DFT results

ZrSe3 (space group P21/m), +0.8% uniaxial strain along [001] by HSE06+D3 → unit-cell edge length a 5.399 angstrom, lattice constant b 3.746 angstrom, c-axis length 9.719 angstrom, density ρ 5.596 g/cm^3, mean distance to the closest neighbouring atom 2.529 angstrom, shortest bond length from Zr to its first coordination sphere 2.724 angstrom [experiment: ZrSe3 (P21/m): a = 5.415, b = 3.753, c = 9.473 Å (295 K, powder X-ray diffraction, on the paper's own axes)]
Bi6O12Os (space group R-3), external pressure of 12 GPa by DFT-r2SCAN → unit-cell edge length a 9.993 angstrom, c-axis length 9.073 angstrom, density ρ 10.39 g/cm^3, mean distance to the closest neighbouring atom 2.083 angstrom, shortest bond length from Os to its first coordination sphere 1.928 angstrom, longest center-to-vertex distance in the Os coordination polyhedron 1.928 angstrom
ordered Ba0.5Ca1.5SnSb2 (space group C2), external pressure of 2 GPa by DFT-r2SCAN → unit-cell edge length a 8.574 angstrom, lattice constant b 9.249 angstrom, c-axis length 8.560 angstrom, density ρ 5.429 g/cm^3, mean distance to the closest neighbouring atom 3.142 angstrom, shortest bond length from Ca to its first coordination sphere 3.246 angstrom
hexagonal SeZn by DFT-HSE06 → unit-cell edge length a 4.026 angstrom, c-axis length 6.605 angstrom, density ρ 5.170 g/cm^3, mean distance to the closest neighbouring atom 2.468 angstrom, shortest bond length from Se to its first coordination sphere 2.468 angstrom, longest center-to-vertex distance in the Se coordination polyhedron 2.473 angstrom [experiment: a = 3.996 Å (wurtzite, 298 K, metastable phase), density 5.28 g/cm³ (wurtzite)]
CdSSe5Zn5 (space group P3m1) by DFT-HSE06 → unit-cell edge length a 4.043 angstrom, c-axis length 19.91 angstrom, density ρ 5.104 g/cm^3, mean distance to the closest neighbouring atom 2.453 angstrom, shortest bond length from Se to its first coordination sphere 2.468 angstrom, longest center-to-vertex distance in the Se coordination polyhedron 2.653 angstrom
Mg3MoN3 (space group Cmcm), (001)-plane biaxial strain: -0.8% by DFT-r2SCAN → unit-cell edge length a 8.332 angstrom, lattice constant b 8.612 angstrom, c-axis length 4.441 angstrom, density ρ 4.396 g/cm^3, mean distance to the closest neighbouring atom 2.017 angstrom, shortest bond length from Mg to its first coordination sphere 2.106 angstrom
ordered MnAl1.5Ga1.5 (space group C222) by DFT-PBEsol → unit-cell edge length a 5.273 angstrom, lattice constant b 7.912 angstrom, c-axis length 5.269 angstrom, density ρ 6.043 g/cm^3, mean distance to the closest neighbouring atom 2.627 angstrom, shortest bond length from Mn to its first coordination sphere 2.619 angstrom
C4H5F2NO2 (space group P21/c), external pressure of 4.5 GPa by r²SCAN+D3(BJ) → unit-cell edge length a 8.786 angstrom, lattice constant b 4.841 angstrom, c-axis length 9.971 angstrom, density ρ 2.154 g/cm^3, mean distance to the closest neighbouring atom 1.175 angstrom, shortest bond length from C to its first coordination sphere 1.081 angstrom [experiment: C4H5F2NO2 (P21/c): a = 9.27, b = 5.338, c = 10.816 Å (single crystal, 293 K, single-crystal X-ray diffraction, on the paper's own axes)]
HfMgO5Ti (space group Cmc21) by DFT-r2SCAN → unit-cell edge length a 3.862 angstrom, lattice constant b 9.996 angstrom, c-axis length 10.14 angstrom, density ρ 5.611 g/cm^3, mean distance to the closest neighbouring atom 1.944 angstrom, shortest bond length from Hf to its first coordination sphere 1.968 angstrom
CdMnTe2 (space group Cm), (001)-plane biaxial strain: -1% by DFT-r2SCAN → unit-cell edge length a 7.784 angstrom, lattice constant b 4.530 angstrom, c-axis length 7.927 angstrom, density ρ 5.311 g/cm^3, mean distance to the closest neighbouring atom 2.754 angstrom, shortest bond length from Te to its first coordination sphere 2.734 angstrom
CdCu2HfSe4 (space group I-42m), uniaxially strained by +1% along [001] by DFT-HSE06 → unit-cell edge length a 5.857 angstrom, c-axis length 11.57 angstrom, density ρ 6.142 g/cm^3, mean distance to the closest neighbouring atom 2.497 angstrom, shortest bond length from Se to its first coordination sphere 2.466 angstrom, longest center-to-vertex distance in the Se coordination polyhedron 2.659 angstrom
CuDy2Ga (space group P4/mmm), uniaxially strained by -2.25% along [001] by DFT-PBEsol (remark: not the ground state) → unit-cell edge length a 3.481 angstrom, c-axis length 6.897 angstrom, density ρ 9.107 g/cm^3, mean distance to the closest neighbouring atom 2.988 angstrom, shortest bond length from Cu to its first coordination sphere 2.970 angstrom, longest center-to-vertex distance in the Cu coordination polyhedron 2.970 angstrom
C5Ge2Si5Sn2 (space group R3m) by DFT-r2SCAN → unit-cell edge length a 3.427 angstrom, c-axis length 60.59 angstrom, density ρ 4.714 g/cm^3, mean distance to the closest neighbouring atom 2.016 angstrom
Ge4NiPd2Pt (space group Pm), uniaxially strained by +4.5% along [001] by DFT-r2SCAN → unit-cell edge length a 5.590 angstrom, lattice constant b 3.532 angstrom, c-axis length 6.397 angstrom, density ρ 9.955 g/cm^3, mean distance to the closest neighbouring atom 2.455 angstrom, shortest bond length from Ge to its first coordination sphere 2.426 angstrom
AsRh6Sn3Sr (space group P-6m2) by DFT-r2SCAN → unit-cell edge length a 7.506 angstrom, c-axis length 4.011 angstrom, density ρ 9.638 g/cm^3, mean distance to the closest neighbouring atom 2.618 angstrom, shortest bond length from As to its first coordination sphere 2.483 angstrom, longest center-to-vertex distance in the As coordination polyhedron 2.570 angstrom
ordered Cs2PdTe1.5Se0.5 (space group Pm) by DFT-HSE06 → unit-cell edge length a 7.062 angstrom, lattice constant b 4.024 angstrom, c-axis length 13.10 angstrom, density ρ 5.379 g/cm^3, mean distance to the closest neighbouring atom 2.935 angstrom